DFT results

| Crystal | Symmetry | Method | Calculated minimum direct band gap [eV] | lab value |
|---|---|---|---|---|
| YTaBr7Cl | P1 | optB88-vdW | 1.383 | - |
| AlGa2N3 | Cm | HSE06@PBE | 3.662 | AlGa2N3 (alloy, P63mc): band gap 4.09 eV (film, photoluminescence peak) |